- CaGa2Mg2N4 (Cm, monoclinic): RPA@r2SCAN E_form -0.79 eV per atom
- Zr6SnSi (Pm-3): SevenNet-l3i5 (machine-learned potential) G_VRH 42.91 GPa, isotropic Young's modulus in the Voigt–Reuss–Hill (VRH) scheme 115.8 GPa, maximum zone-centre vibrational frequency of the computational cell 245.3 1/cm, mixing energy relative to Zr3Si and Zr3Sn in the Pm-3n structure 5.246 meV per atom, ν_H 0.349, v_L (polycrystal) 5.185 km s⁻¹
- O6Os2Sr (P-31m, trigonal): r2SCAN-L mean atomic volume 14.1 Å³ per atom
- Ba3GeSn2O9 (P-3m1): HSE06 (remark: without LO-TO splitting) highest-frequency Γ mode without LO–TO splitting 768 1/cm
- Sn3PbSi (R3m): SevenNet-l3i5 (machine-learned potential) E_form 0.17 eV per atom
- AsN2Nb4P (P-6m2, hexagonal): LDA mean atomic volume 13.2 Å³ per atom
- AlNi2SbZr2 (I-42d, tetragonal): PBEsol (remark: without LO-TO splitting) highest-frequency Γ mode without LO–TO splitting 325 1/cm
- MgZn2WP4 (I-42m): LDA mean atomic volume 20.6 Å³ per atom
- Ag2C3CuN3S3 (Cm, monoclinic), +3.6% (001) biaxial strain: BEEF-vdW strain-induced change in total energy 5.101 meV per atom, avg. in-plane stress (+ = tension) 1.062 GPa
- Ba2O6TaTi (Fm-3m, cubic): PET-OMAD-S (machine-learned potential) mean atomic volume 13.1 Å³ per atom
- PSi (R-3m, rhombohedral), +1% (0001) biaxial strain: rev-vdW-DF2 mean atomic volume 20.8 Å³ per atom [lab value: unstrained PSi (Cmc21): volume = 20.64 Å³/atom (293 K, diffraction)]
- GeLi2S2Se2Sr (C2, monoclinic), (001)-plane biaxial strain: +2%, cell clamped out of plane: PBEsol calculated lowest direct bandgap 1.468 eV
- Mg2S3Te2Zn3 (R3m, rhombohedral): PBEsol K_0 55 GPa
- Sn2Si3Ge5 (R3m), +2.25% shear strain between [0001] and [1-100]: PBEsol calculated energy band gap 0.00 eV
- Pd2ScTi (P4/mmm, tetragonal): HSE06 electronic density of states near the Fermi level (within about 0.2 eV) 0.751 states/eV per atom, average Fermi velocity 4.338 10⁵ m/s
- AlIn2N5Sc2 (R3m, rhombohedral), P = 4 GPa: r2SCAN+D3(BJ)-ATM calculated energy band gap 2.19 eV
- wurtzite CdSe (P6_3mc, hexagonal), under uniaxial strain of -1.5% in the [11-20] direction: PBEsol (remark: doubtful) κ_l,avg (300 K) 7.238 W/(m·K), basal-plane (⊥ c) lattice thermal conductivity at room temperature 6.985 W/(m·K), c-axis κ_lat at room temperature 7.745 W/(m·K), isotropic average of the lattice thermal conductivity tensor at room temperature in the absence of isotopic disorder 7.429 W/(m·K) [lab value: CdSe (hexagonal, P63mc): thermal conductivity = 6.9 W/(m K) (single crystal, along c, undoped); unstrained CdSe (P63mc): thermal conductivity = 4.53 W/(m K) (295 K); unstrained CdSe (hexagonal, point group 6mm, P63mc): thermal conductivity = 6.2 W/(m K) (single crystal, in the basal plane, 293 K)]
- AlIn2Zr3 (P4/mmm, tetragonal): PBEsol lowest optical phonon frequency at Γ (imaginary shown as negative) 78.38 1/cm, basal-plane ρ_e-ph at room temperature 15.45 μΩ·cm, c-axis resistivity due to electron-phonon scattering at room temperature 56.00 μΩ·cm, electron-phonon coupling constant λ 0.385, mean free path l_e of conduction electrons at room temperature 6.404 nm
- SSc4Se3Te2 (C2, monoclinic), +2% (010) biaxial strain: r2SCAN+D3(BJ) calculated lowest direct bandgap 1.268 eV
- CLaSi2V2 (P4/mmm, tetragonal): PBEsol+DMFT largest long-lived d-shell local moment in the paramagnetic state 0.356 Bohr magnetons, maximum instantaneous local moment of a d shell 1.825 Bohr magnetons, QP mass enhancement 1.363
- InS3Sb (R3c, rhombohedral): DD-r2SCANH calculated energy band gap 1.95 eV
- MgCdZnS3 (P3m1), -1.2% biaxial strain in the (0001) plane: r²SCAN strain-induced change in total energy 2.456 meV per atom, avg. in-plane stress (+ = tension) -1.375 GPa
- Cl4InK2Rb (P2/m, monoclinic), +1.5% (001) biaxial strain: PBEsol lowest optical phonon frequency at Γ (imaginary shown as negative) 30.34 1/cm, direction-averaged optical dielectric constant 2.906, static refractive index n(0) averaged over directions 1.705
- MoS3Se5W3 (P3m1, trigonal), P = 3 GPa: r2SCAN0 calculated lowest direct bandgap 2.014 eV
- YHBrI (R3m): rVV10 lattice parameter a 3.935 Å, cell length c 22.05 Å, D_calc 4.998 g/cm^3, mean nearest-neighbour (NN) spacing 2.658 Å
- ramsdellite TiO2 (Pnma), +2.4% biaxial strain in the (100) plane: PBEsol strain-induced change in total energy 8.891 meV per atom, avg. in-plane stress (+ = tension) 5.040 GPa
- Ag2As3CuSr3 (R32, rhombohedral), P = 6 GPa: HSE06 electronic density of states near the Fermi level (within about 0.2 eV) 0.061 states/eV per atom
- Ag2Al2Mg (C2/m, monoclinic), +1.2% (001) biaxial strain: LDA mean atomic volume 16.7 Å³ per atom
- AlNbRu2 (Fm-3m, cubic), +1.5% (001) biaxial strain: MS0 electronic density of states near the Fermi level (within about 0.2 eV) 0.032 states/eV per atom, strain-induced change in total energy 9.509 meV per atom, avg. in-plane stress (+ = tension) 7.161 GPa
- Sc6CoNi3Zn2 (I4mm), -0.8% biaxial strain in the (001) plane: r²SCAN mean atomic volume 16.2 Å³ per atom
- chalcopyrite ZnGeAs2 (I-42d): HSEsol mean atomic volume 22.1 Å³ per atom [lab value: volume = 22.40 Å³/atom (diffraction)]
- Ga3TiV2 (Cmmm, orthorhombic), under uniaxial strain of -2.4% in the [010] direction: r²SCAN longest Ga bond length in the first coordination shell 2.779 Å, mean transverse normal strain 0.934 %